CsBe2BO3F2 (R32), neutral F vacancy, 36-atom cell
functional: HSE06@PBE
computed maximum bandgap in the neighbourhood of the Fermi energy: 5.777 eV
computed energy separation between the highest filled and lowest empty states: 1.366 eV
total spin moment ms of the cell: 1 μB
largest atomic spin magnetic moment: 0.063 μB
observed: undoped CsBe2BO3F2 (R32): optical gap = 8.23 eV (UV absorption edge)

3C-silicon carbide (No. 216)
functional: HSE03
computed maximum bandgap in the neighbourhood of the Fermi energy: 2.027 eV
computed energy separation between the highest filled and lowest empty states: 2.027 eV
observed: band gap = 2.23 eV (3C, 298 K, indirect)

CdMgZn2Se2Te2 (Cmm2)
functional: r²SCAN+rVV10
computed maximum bandgap in the neighbourhood of the Fermi energy: 1.319 eV
computed energy separation between the highest filled and lowest empty states: 1.319 eV

W3MoS8 (No. 25), S_W[0] (site 2 of 3), cell size N_atoms = 24
functional: HSE06
remark: doubtful
computed maximum bandgap in the neighbourhood of the Fermi energy: 0.587 eV
observed: Mo0.25W0.75S2 (alloy, P63/mmc): band gap = 2.27 eV (1 layer, 300 K, scanning tunnelling spectroscopy)

rock-salt magnesium selenide
functional: HSE06@PBE
computed maximum bandgap in the neighbourhood of the Fermi energy: 2.679 eV
computed energy separation between the highest filled and lowest empty states: 2.679 eV
observed: MgSe (zincblende, F-43m): band gap = 4.0 eV

YScInN3 (No. 156)
functional: r²SCANh
remark: doubtful: the step to a band edge, which was taken from another method's bands, may not hold here
computed maximum bandgap in the neighbourhood of the Fermi energy: 1.980 eV
computed energy separation between the highest filled and lowest empty states: 1.980 eV

Ga2Al2SbAs3 (Amm2)
functional: PBEsol
computed maximum bandgap in the neighbourhood of the Fermi energy: 0.308 eV
computed energy separation between the highest filled and lowest empty states: 0.308 eV

HZO (HfZrO4) (No. 65)
functional: mBJ
computed maximum bandgap in the neighbourhood of the Fermi energy: 4.613 eV
computed energy separation between the highest filled and lowest empty states: 4.613 eV

β-silicon nitride, Ge_N (site 1 of 2), 1-in-16 replacement
functional: r2SCAN
remark: doubtful: the moment doesn't fit the electron count, so bands are partly filled on this k-mesh
computed maximum bandgap in the neighbourhood of the Fermi energy: 1.207 eV
computed energy separation between the highest filled and lowest empty states: 0.000 eV
observed: undoped Si3N4 (amorphous): band gap = 5.0 eV (298 K)

Ba3P4 (No. 9)
functional: PBE+D3(BJ)
computed maximum bandgap in the neighbourhood of the Fermi energy: 0.472 eV
computed energy separation between the highest filled and lowest empty states: 0.472 eV

hexagonal LiO (P63/mmc), N substituting for O, 1 in 16
functional: HSEsol
computed maximum bandgap in the neighbourhood of the Fermi energy: 1.557 eV
computed energy separation between the highest filled and lowest empty states: 0.000 eV
total spin moment ms of the cell: 1 μB
largest atomic spin magnetic moment: 0.499 μB
observed: undoped LiO (P63/mmc): optical gap = 3.0 eV (powder, 295 K, UV/Vis diffuse reflectance)

W4Se5Te3 (No. 8)
functional: HSE06@PBE
computed maximum bandgap in the neighbourhood of the Fermi energy: 1.072 eV
computed energy separation between the highest filled and lowest empty states: 1.072 eV

HfZr2TiO8 (I-42m), neutral Hf interstitial, 24-atom cell
functional: PBEsol
computed maximum bandgap in the neighbourhood of the Fermi energy: 2.412 eV
computed energy separation between the highest filled and lowest empty states: 0.232 eV

t-hafnium oxide, N_O, doped with 25% nitrogen and biaxially strained by +1% in the (001) plane
functional: LDA
computed maximum bandgap in the neighbourhood of the Fermi energy: 2.941 eV
computed energy separation between the highest filled and lowest empty states: 0.000 eV
observed: undoped HfO2 (monoclinic, P21/c): band gap = 5.7 eV

cadmium telluride (CdTe) (No. 156)
functional: PBE+D3(BJ)
computed maximum bandgap in the neighbourhood of the Fermi energy: 0.759 eV
computed energy separation between the highest filled and lowest empty states: 0.759 eV
observed: CdTe (zincblende, F-43m): band gap = 1.4 eV

hafnium titanate (HfTiO4) (No. 31)
functional: PBE
computed maximum bandgap in the neighbourhood of the Fermi energy: 3.497 eV
computed energy separation between the highest filled and lowest empty states: 3.497 eV
observed: HfTiO4 (orthorhombic, Pbcn): optical gap = 3.42 eV (nanostructure, nanocrystalline sputtered film, allowed indirect transition, optical transmission)

SiGe5N8 (No. 6), V_N[0] (site 6 of 8), cell size N_atoms = 28
functional: PBEsol
computed maximum bandgap in the neighbourhood of the Fermi energy: 1.060 eV
computed energy separation between the highest filled and lowest empty states: 0.000 eV

Rb4GeS4 (No. 215)
functional: HSE06@PBE
computed maximum bandgap in the neighbourhood of the Fermi energy: 3.373 eV
computed energy separation between the highest filled and lowest empty states: 3.373 eV

MgZnO2 (No. 166)
functional: r²SCANh
computed maximum bandgap in the neighbourhood of the Fermi energy: 4.297 eV
computed energy separation between the highest filled and lowest empty states: 4.297 eV
observed: Mg0.5Zn0.5O (alloy): band gap = 4.5 eV (film, metastable solid solution)

Mg3MnTe4 (No. 115), Mg_i[0], cell size N_atoms = 32
functional: r²SCANh
computed maximum bandgap in the neighbourhood of the Fermi energy: 1.679 eV
computed energy separation between the highest filled and lowest empty states: 0.903 eV
total spin moment ms of the cell: 0.000 μB
largest atomic spin magnetic moment: 4.386 μB

arsenic triselenide (As2Se3) (No. 12), V_Se[0] (site 1 of 3), cell size N_atoms = 30
functional: HSE06@PBE
computed maximum bandgap in the neighbourhood of the Fermi energy: 1.277 eV
computed energy separation between the highest filled and lowest empty states: 1.277 eV
observed: undoped As2Se3 (phase not stated): optical gap = 1.78 eV (single crystal, 298 K, photon energy where absorption coefficient is 100 cm-1)

Sn2S3Se (P3m1), P substituting for Se (site 2 of 2), 16.7% P
functional: r²SCANh
remark: doubtful
computed maximum bandgap in the neighbourhood of the Fermi energy: 0.857 eV
total spin moment ms of the cell: 0.000 μB
largest atomic spin magnetic moment: 0.000 μB

Pb2HfTiO6 (No. 107), Cu_Pb, 1-in-8 replacement
functional: PBE
remark: doubtful
computed maximum bandgap in the neighbourhood of the Fermi energy: 0.967 eV

rutile tin dioxide, V_O[0], cell size N_atoms = 24
functional: AM05
computed maximum bandgap in the neighbourhood of the Fermi energy: 1.092 eV
computed energy separation between the highest filled and lowest empty states: 1.092 eV
observed: undoped SnO2 (P42/mnm): band gap = 3.6 eV (bulk)